Calculated properties

Crystal & Space group & Functional & Mean atomic volume [A^3/atom] & experiment \\
\hline
rhombohedral Mn$_3$GeBr$_8$ & R-3m, rhombohedral & r2SCAN+U+rVV10 & 27.6 & - \\
orthorhombic AlZn$_3$La & Cmme, orthorhombic & r²SCAN & 19.6 & - \\
triclinic C$_{11}$H$_{14}$N$_4$O$_2$ & P1, triclinic & r2SCAN+rVV10 & 8.9 & - \\
Cr4GaAlC2 & P-6m2 & r²SCAN & 11.3 & - \\
trigonal CrTi$_3$C$_2$As$_2$ & P3m1, trigonal & r²SCAN & 12.9 & - \\
monoclinic C$_{10}$H$_6$Cd$_2$Cl$_4$CuN$_4$O$_4$ & C2/c, monoclinic & r2SCAN+rVV10 & 14.3 & - \\
orthorhombic Sn$_2$Zn$_3$La$_3$ & Cmcm, orthorhombic & r²SCAN & 27.4 & - \\
trigonal SnGaCaH & P3m1, trigonal & r²SCAN & 20.3 & volume = 20.68 Å³/atom (diffraction) \\
orthorhombic Pt$_2$PdCaO$_6$ & Cmmm, orthorhombic & r²SCAN & 11.8 & - \\
tantalite (iron(II) tantalate) & - & r2SCAN+U & 11.6 & FeTa2O6 (P42/mnm): volume = 11.52 Å³/atom (diffraction) \\
tetragonal titanium(II) sulfide & I4$_1$md, tetragonal & r²SCAN & 14.8 & TiS (R-3m): volume = 14.86 Å³/atom (diffraction) \\
rhombohedral AuBa$_2$O$_2$Br & R-3m, rhombohedral & r2SCAN+rVV10 & 26.6 & - \\
triclinic RuPdF$_5$ & P-1, triclinic & r²SCAN & 13.9 & - \\
monoclinic SnAuTlTe$_2$ & P2/c, monoclinic & r2SCAN+rVV10 & 32.5 & - \\
orthorhombic Sn$_2$MnBiSe$_5$ & Cmc2$_1$, orthorhombic & r2SCAN+rVV10 & 26.8 & - \\
Y2NiPt4Si3 & P-4m2 & r²SCAN & 17.0 & - \\
orthorhombic HgCsSbTe$_3$ & Cmc2$_1$, orthorhombic & r2SCAN+rVV10 & 36.6 & - \\
Mn2Sb2O7 & Fd-3m & r2SCAN+U & 11.9 & Mn2Sb2O7 (P3121): volume = 11.81 Å³/atom (diffraction) \\
tetragonal InIrRhNb & I-4m2, tetragonal & r²SCAN & 16.1 & - \\
orthorhombic CuPbO$_2$Cl & Cmcm, orthorhombic & r2SCAN+U & 17.8 & - \\
La2ZnIrO6 & R-3 & r²SCAN & 12.5 & - \\
rhombohedral NiFrAsO$_4$ & R-3, rhombohedral & r2SCAN+U & 17.2 & - \\
monoclinic ReBa$_2$KO$_6$ & P2$_1$/c, monoclinic & r²SCAN & 16.3 & - \\
La2Sc4Sn3O2 & I4/mmm & r²SCAN & 22.6 & - \\
monoclinic UNa$_3$O$_4$ & P2/c, monoclinic & r2SCAN+U & 13.6 & - \\
Ti7In3 & C2/m & r²SCAN & 18.5 & - \\
MgZn5Ga2 & Immm & r²SCAN & 16.7 & - \\
orthorhombic SnGaIn$_5$ & Imma, orthorhombic & r²SCAN & 25.9 & - \\
monoclinic Pu$_2$AcCs$_3$S$_6$ & C2/m, monoclinic & r2SCAN+rVV10 & 31.7 & - \\
tetragonal PtIr$_9$V$_2$ & P4/mmm, tetragonal & r²SCAN & 14.0 & - \\
monoclinic Ga$_8$Zn$_2$Ag & C2/m, monoclinic & r²SCAN & 18.6 & - \\
Rb4TlNp3Se8 & R-3m & r2SCAN+rVV10 & 32.0 & - \\